At the non-SCC DFTB+LJ (tight binding) level, monoclinic benzene (C6H6) (at 1 GPa) shows a theoretical band gap of 5.46 eV.
According to DFT-HSE06, PAs3Te6 (#11) (remark: doubtful) has a theoretical band gap of 0.31 eV.
According to M05, Pb5Se2S2Te (Immm) (on the lattice of Ba5Se2S2Te) has a theoretical band gap of 1.69 eV.
According to rev-vdW-DF2, MnMoTe4 (#164) has a theoretical band gap of 0.00 eV.
According to PBEsol+DMFT, HfMnF6 (#148) has a theoretical band gap of 5.84 eV.
According to WC, CaAl2ZrO6 (R32) has a theoretical band gap of 3.76 eV.
According to HSEsol, BeAg2F4 (I-42m) has a theoretical band gap of 3.18 eV.
At the rev-vdW-DF2 level, ordered AlP0.2As0.6Sb0.2 (#44) shows a theoretical band gap of 1.17 eV.
At the DFT-PBEsol level, SnBa3S4 (#25) shows a theoretical band gap of 0.93 eV.
According to rSCAN, Co3Cu (P-6m2) (-0.8% biaxial strain in the (0001) plane) has a theoretical band gap of 0.00 eV.
At the DFT-HSE06 level, barium orthovanadate (Ba3V2O8) (#166) (under biaxial strain of +1% in the (0001) plane) shows a theoretical band gap of 5.44 eV. As measured, unstrained Ba3V2O8 (R-3m) has an optical gap of 3.57 eV (powder, diffuse reflectance edge).
According to DFT-HSE06, Sr2ZrPt3Sb4 (P-4m2) (+1.2% biaxial strain in the (001) plane) has a theoretical band gap of 0.00 eV.
At the DFT-HSE06 level, Pb2La5O12 (#12) shows a theoretical band gap of 0.00 eV.
At the DFT-HSE06 level, SnInCu2 (#59) (initialized in the P21/m phase) shows a theoretical band gap of 0.00 eV.
At the HSE06+D3(BJ) level, KSbCl4 (#12) shows a theoretical band gap of 2.54 eV.
According to DFT-PBEsol, Cu4ScCa2Ge3 (#115) has a theoretical band gap of 0.00 eV.
At the DFT-HSE06 level, NbHf4S8Te2 (#156) (under uniaxial strain of +2% in the [11-20] direction, other dimensions fixed) shows a theoretical band gap of 0.00 eV.
According to DFT-HSE06, ordered Sr2Zn0.5Cd0.5Si2OS6 (#81) (under uniaxial strain of +3% in the [100] direction, other dimensions fixed) has a theoretical band gap of 4.18 eV.
According to GW (G0W0 from r2SCAN), diindium trioxide (In2O3) (#12) (under biaxial strain of -1.5% in the (001) plane) has a theoretical band gap of 1.83 eV. In the lab, unstrained In2O3 (bixbyite, Ia-3) shows a band gap of 2.7 eV (indirect, from optical absorption, approximate).
According to DFT-r2SCAN, Sc4P3S (#65) (+1.6% (100) biaxial strain, out-of-plane dimension fixed) has a theoretical band gap of 0.00 eV.
According to PBEsol0, Ba4PTe2Br (#139) has a theoretical band gap of 2.15 eV.
At the DFT-r2SCAN level, B2 CoTi shows a theoretical band gap of 0.00 eV. As measured, it has a band gap of 0 eV (a metal, no gap).
According to DFT-PBEsol, YCaSe2 (#227) has a theoretical band gap of 0.00 eV.
At the optB88-vdW level, GeHfO3 (#99) shows a theoretical band gap of 1.53 eV.